First-principles data

FeNiB in Amm2 (ε_[001] = +1%, uniaxial) was studied in DFT (PBE), where its magnetization M equals 0.66 μ_B/atom. Within DFT (PBEsol), FeS in P6₃/mmc is found to have a magnetization M of 0.08 μ_B/atom. Within DFT (PBE), CoZnOS in P3m1 (+2.4% biaxial strain parallel to (0001)) is found to have a magnetization M of 0.75 μ_B/atom. GdVO4 in I41/amd (-1% biaxial strain in the (110) plane) was studied in DFT (PBE), where its magnetization M equals 1.17 μ_B/atom. Within DFT (PBEsol), SrRu₂GeO₆ in P4/mmm (pressure: 2 GPa) (remark: doubtful) is found to have a magnetization M of 0.32 μ_B/atom. Fe₂P in P6̄2m (FM state) was studied in vdW-DF-C09, where its magnetization M equals 0.93 μ_B/atom. In the lab, Fe2P (P-62m) shows a saturation moment per atom of 0.98 μB (single crystal, 4.2 K, magnetization along the principal axes). K₂ReI₆ in Fm3̄m was studied in DFT (PBEsol) (remark: not the ground state), where its magnetization M equals 0.33 μ_B/atom. Within HSEsol, VS₂ in P3̄m1 (constrained to the SnS₂ lattice) is found to have a magnetization M of 0.33 μ_B/atom. MnZn₃ in Cmmm was studied in DFT (PBE) (remark: not the ground state), where its magnetization M equals 0.64 μ_B/atom. TiSiN in I4₁md (+1.6% biaxial strain parallel to (001)) was studied in r2SCAN meta-GGA, where its magnetization M equals 0.31 μ_B/atom. TaFeGe in P-62m (on the lattice of CrFeGe) was studied in DFT (PBEsol), where its magnetization M equals 0.38 μ_B/atom. Ti₂Nb₃CrN₆ in P3m1 was studied in DFT (PBEsol), where its magnetization M equals 0.18 μ_B/atom. Within DFT (PBE), Co₃NiAl₂ in Amm2 is found to have a magnetization M of 0.64 μ_B/atom. SrCo3P in P4/nmm was studied in DFT (PBE), where its magnetization M equals 0.00 μ_B/atom. Within r²SCAN+rVV10, RbLiMn₃O₆ in C2 is found to have a magnetization M of 0.45 μ_B/atom. Within r2SCAN meta-GGA, Co₃Pd in P6̄m2 is found to have a magnetization M of 1.46 μ_B/atom.